{"formula": "monoclinic Lu2NbO8Ta", "sg": "No. 3", "xc": "DFT-PBEsol", "cell volume per atom [Å^3/atom]": 11.7}
{"formula": "monoclinic HfO4W", "sg": "No. 7", "xc": "DFT-PBE", "cell volume per atom [Å^3/atom]": 11.2}
{"formula": "Sb2AsS2", "sg": "C2/m", "xc": "PET-OMAD-S (machine-learned potential)", "cell volume per atom [Å^3/atom]": 23.4, "lab value": "volume = 24.04 Å³/atom (diffraction)"}
{"formula": "graphite (C)", "sg": "No. 194", "xc": "rev-vdW-DF2", "cell volume per atom [Å^3/atom]": 8.8, "lab value": "volume = 8.82 Å³/atom (diffraction)"}